First-principles data

| Formula | Symmetry | System | expt. | Functional | Remark | Result |
|---|---|---|---|---|---|---|
| monoclinic titanium cobalt nickel silicide TiCo2NiSi2 (010) surface | P21/m | slab thickness = 3.6 Å | - | DFT-PBEsol | - | surface energy 2.4 J/m² |
| triclinic TiSn2S2SeTe3 | P1 | - | - | rev-vdW-DF2 | - | volume 28 Å³ per atom |
| monoclinic AuAsTe4 (010) surface | C2/m | slab thickness = 4.2 Å | - | r2SCAN+SOC | doubtful | density of states within about 0.2 eV of the Fermi level 0.576 states/eV per atom |
| tetragonal rubidium manganese chloride Rb2MnCl4 | I4/mmm | - | ordered moment 4.4 μB (tetragonal, for Mn, 4.2 K) | r2SCAN+rVV10 | - | largest spin moment on one atom 4.530 μB |
| monoclinic SrCa5SSe3Te2 | Cm | - | - | DFT-HSE06 | - | density 3.918 g/cm³; mean distance to the nearest neighbour 2.967 Å; lattice constant a 18.87 Å; lattice constant b 4.316 Å; lattice constant c 8.684 Å; β of the conventional cell 103.3 ° |
| beta-Sr2SiO4 | - | Ir_Si, 1-in-4 replacement | - | DFT-r2SCAN | doubtful: the result may have an error that comes from the set-up or the analysis | largest spin moment on one atom 1.308 μB |
| monoclinic Ca-Pd-Ga compound Ca2Pd6Ga (001) surface | C2/m | slab thickness = 5.9 Å | - | DFT-r2SCAN | - | mean distance to the nearest neighbour 2.589 Å; distance between the film's outermost nuclei 3.676 Å; shortest distance between two atoms 2.471 Å |
| D022 NbAl3 | I4/mmm | - | - | HSE12s | - | density of states within about 0.4 eV of the Fermi level 0.133 states/eV per atom |
| tetragonal Co-Pt-Ni compound CoPtNi2 (100) surface | I-4m2 | slab thickness = 5.4 Å | - | PBEsol+DMFT | - | largest lasting moment of a d shell in the paramagnet 1.819 μB; largest instantaneous moment of a d shell 1.965 μB |
| Nb2Ir2GaBi | Fdd2 | Ru substituting for Ir, 1 in 8 | - | DFT-HSE06 | - | calculated widest gap near the Fermi level 0.914 eV; calculated gap between filled and empty levels 0.000 eV |
| cubic Nb-In compound Nb3In | Pm-3n | Ta_In, 1-in-8 replacement | - | DFT-HSE06 | - | substitution energy -0.8 eV |
| monoclinic zirconium titanium telluride ZrTiTe3 | P21/m | - | - | SOGGA | - | energy of formation -0.9 eV per atom |
| Eu2PtCuAl4 | Pm | - | - | DFT-HSE06 | - | calculated band gap 0.0 eV |
| monoclinic scandium indium telluride ScInTe3 | Cc | Y_Sc, 1-in-6 replacement | - | DFT-PBEsol | doubtful: it includes the strain energy of another functional's geometry | substitution energy -0.4 eV |
| D019 Ni3Al (10-10) surface | - | slab thickness = 8.7 Å | - | DFT-r2SCAN | - | net moment 0.2 μB per atom |
| orthorhombic strontium lutetium oxide SrLu2O4 | Cmcm | In_Sr, 1-in-4 replacement | - | MACE-MPA-0 (machine-learned potential) | - | substitution energy 3.9 eV |
| orthorhombic Cr-Sn compound CrSn2 | Fddd | - | - | AM05 | not the ground state | net moment 0.9 μB per atom |
| VS | Pnma | - | volume 14.11 Å³/atom (diffraction) | DFT-PBEsol | - | volume 13 Å³ per atom |
| orthorhombic lanthanum manganese iridium arsenide La2MnIr4As3 | C222 | Pb_As (4-fold site), 1-in-9 replacement | - | DFT-PBEsol | not the ground state; doubtful: it relaxed to a cell whose proportions differ from the given one's by over 8% | substitution energy 2.1 eV |
| rhombohedral barium zirconium oxide BaZrO3 (10-10) surface | R-3c | slab thickness = 3.4 Å | bulk BaZrO3 (Pm-3m): band gap 5.1 eV (powder, UV-vis diffuse reflectance) | DFT-PBEsol | - | calculated band gap 3.7 eV |
| HfPt2Au | - | (110) film, about 12 Å thick, with Pd for the outermost Au | - | DFT-PBEsol | - | mean distance to the nearest neighbour 2.737 Å; height between the outermost atoms 9.711 Å; distance from a replaced site to the nearest atom of the rest of the film 2.798 Å |
| monoclinic lead cadmium tin telluride PbCdSn2Te4 | P2/m | neutral V_Sn (site 1 of 2), 32-atom host supercell | - | DFT-HSE06 | - | calculated gap between filled and empty levels 0.000 eV |
| Zn3STe2 | C222 | neutral Zn interstitial, 24-atom cell | - | DFT-HSE06 | - | largest shift of a host atom 1.744 Å |
| TiNb2Pt | P42/mmc | Hf substituting for Ti, 1 in 8 | - | DFT-r2SCAN | - | density of states within about 0.4 eV of the Fermi level 0.802 states/eV per atom |